Simulation summary

CaSiF6 [R-3] / DFT-r2SCAN / shear modulus 20 GPa / Young's modulus 38 GPa
ilmenite-type SnTiO3 [R-3] / r²SCAN+rVV10 / bulk modulus 44 GPa [observed: bulk modulus = 23 GPa (synchrotron powder diffraction in a diamond anvil cell to 19 GPa)]
FeSnSe3 [P-1] / HSE06+D3 / computed band gap 0.99 eV
TeS7 [P2_1/c] / r²SCAN+rVV10 / formation energy 0.04 eV per atom
VTi2Li2N5 [C2/c] / DFT-r2SCAN / net magnetic moment 0.00 μB per atom
GeNb2O5 [P-1] / DFT-r2SCAN / computed band gap 0.40 eV
LiMn2O3 [P-1] / r²SCAN+U / volume 9.7 Å³ per atom
CoLiPO4 [Pnma] / DFT-HSE06 / formation energy -2.23 eV per atom